{"formula": "cubic STO", "sg": "Pm-3m", "case": "biaxially strained by +2.4% in the (110) plane", "xc": "GW (G0W0@PBE)", "computed minimum direct energy gap [eV]": 3.365, "measured": "unstrained SrTiO3 (cubic perovskite, Pm-3m): smallest direct gap = 3.75 eV"}
{"formula": "SnSSe", "sg": "C2/m", "case": "-1% axial strain in the [010] direction", "xc": "PBE0@PBE", "computed minimum direct energy gap [eV]": 2.420}
{"formula": "TiO2 (titania)", "sg": "P3121", "xc": "DFT-r2SCAN", "computed minimum direct energy gap [eV]": 3.941, "measured": "TiO2 (anatase, I41/amd): smallest direct gap = 3.5 eV"}
{"formula": "K2CO3 (dipotassium carbonate)", "sg": "P63/mmc", "case": "uniaxial [0001] strain of +3%, laterally clamped", "xc": "DFT-PBE", "computed minimum direct energy gap [eV]": 3.151}
{"formula": "MgCN2 (magnesium cyanamide)", "sg": "R-3m", "xc": "revTPSS", "computed minimum direct energy gap [eV]": 4.742}
{"formula": "SnSc2Te4", "case": "sheet", "xc": "DFT-PBEsol", "computed minimum direct energy gap [eV]": 0.991}
{"formula": "PbSiC2", "sg": "P3m1", "case": "-3% biaxial strain in the (0001) plane, other dimensions held", "xc": "HSE06@PBE", "computed minimum direct energy gap [eV]": 1.263}
{"formula": "MgZnGe2O6", "sg": "R3", "case": "6 GPa", "xc": "rSCAN", "computed minimum direct energy gap [eV]": 4.056}
{"formula": "CdHgMg2Se4", "sg": "Pmm2", "xc": "RPBE", "computed minimum direct energy gap [eV]": 0.977}
{"formula": "MgHgIn4S8", "sg": "F-43m", "case": "+1.5% biaxial strain in the (110) plane", "xc": "DFT-HSE06", "computed minimum direct energy gap [eV]": 1.901}
{"formula": "CdZnTe2", "sg": "R3m", "xc": "PBE0@PBE", "computed minimum direct energy gap [eV]": 2.254}
{"formula": "Na2CO3 (soda ash)", "sg": "C2/m", "case": "biaxially strained by +1.5% in the (001) plane", "xc": "mBJ", "computed minimum direct energy gap [eV]": 7.639}
{"formula": "PbO", "case": "sheet", "xc": "DFT-PBEsol", "remark": "doubtful: two programs disagree under PBEsol", "computed minimum direct energy gap [eV]": 2.421}
{"formula": "B1 rubidium chloride", "xc": "GW (G0W0@PBE)", "computed minimum direct energy gap [eV]": 7.853, "measured": "band gap = 8.2 eV (rocksalt, 80 K, direct, Γ15(3/2)-Γ1 interband threshold, optical absorption)"}
{"formula": "CaF2 (calcium fluoride)", "sg": "P42/mnm", "xc": "GW (G0W0@PBEsol)", "computed minimum direct energy gap [eV]": 10.32, "measured": "CaF2 (Fm-3m): smallest direct gap = 12.1 eV (far-UV reflectance)"}
{"formula": "PbSnSe2", "sg": "R-3m", "xc": "HSEsol", "computed minimum direct energy gap [eV]": 0.285}